DFT results

Q: What does HSE give for Y2Ni2Ga (Immm) (-1.5% biaxial strain in the (001) plane)?
A: The computed Eg is 0.00 eV.

Task: estimate the GGA-PBEsol result for trigonal ordered Rb0.5K2.5P (P3m1).
Answer: atomic volume 35.0 Å3/atom

Q: What does GGA-PBEsol give for monoclinic Sr2GeO4 (P2_1/m) (at 4 GPa) (remark: without LO-TO splitting)?
A: The highest optical phonon frequency at Γ is 746 cm⁻¹.

Task: estimate the TM result for cubic TaCuCo4 (F-43m).
Answer: formation energy -0.06 eV atom⁻¹

Task: estimate the vdW-DF-cx result for rhombohedral Ti4VMo3C4 (R3m).
Answer: computed Eg 0.00 eV

Task: estimate the HISS result for orthorhombic Cu2SnSiO6 (Pmm2) (+2.25% shear strain between [100] and [010]) (remark: not the ground state).
Answer: lowest Γ-point phonon frequency excluding acoustic modes (imaginary reported as negative) 27.42 cm⁻¹

Task: estimate the vdW-DF3-opt2 result for Sc2GaZr3N6 (C2/m).
Answer: atomic volume 11.5 Å3/atom

Task: estimate the PET-OMat-S (machine-learned potential) result for tetragonal Sc3AuGa2 (P4/mmm).
Answer: lowest Γ-point phonon frequency excluding acoustic modes (imaginary reported as negative) 67.87 cm⁻¹

Task: estimate the HSE result for rhombohedral Pb3Ge2S3Se2 (R3m).
Answer: atomic volume 25.3 Å3/atom

Task: estimate the r²SCAN result for hexagonal LaIrPt (P-6m2) (on the lattice of LaIrNi).
Answer: average DOS within approximately ±0.2 eV of the Fermi level 0.403 states/eV per atom, Fermi velocity averaged over the Fermi surface 2.616 10⁵ m/s, Drude plasma energy ħω_p averaged over directions 2.034 eV, basal-plane Drude plasma energy ħω_p 1.990 eV, intraband plasma frequency ωp (E ∥ c) 2.118 eV and direction-averaged ρλ 44.86 10⁻¹⁶ Ω m²

Q: What does LDA give for ZnSiO3 (R-3c)?
A: The atomic volume is 10.1 Å3/atom.
Experimentally, ZnSiO3 (C2/c) has a volume of 11.05 Å³/atom (diffraction).

Task: estimate the rSCAN result for trigonal CaAu2AgZn2 (P-3m1) (remark: doubtful: it includes the strain energy of another functional's geometry).
Answer: formation energy -0.44 eV atom⁻¹